Computed values

When NaAlH4 (I41/a) is measured, the formation enthalpy is -113 kJ/mol. DFT (PBE) predicts that NaAlH₄ (space group I-4m2) has an energy of formation of -0.1 eV per atom.

WC gives Mo₂Co (space group Fm-3m) (remark: not the ground state) an energy of formation of 0.7 eV per atom.

revTPSS gives Sc2RuFeO6 (space group R3) (remark: doubtful: it includes the strain energy of another functional's geometry) an energy of formation of -2.2 eV per atom.

SevenNet-l3i5 (machine-learned potential) gives Hf₃Ti₅N₈ (space group P4/mmm) an energy of formation of -1.8 eV per atom.

DFT-LDA gives MnGeO₃ (space group R3c) (remark: doubtful: it includes the strain energy of another functional's geometry) an energy of formation of -1.7 eV per atom.

RPBE predicts that AuCrSe₂ (space group P-3m1) (remark: doubtful: it includes the strain energy of another functional's geometry) has an energy of formation of -0.1 eV per atom.

PET-OMAD-S+D3(BJ) (machine-learned potential) predicts that a sheet of Ga2TeSe has an energy of formation of -0.3 eV per atom.

DFT (PBEsol) gives GaAl₆ (space group C2/m) an energy of formation of 0.0 eV per atom.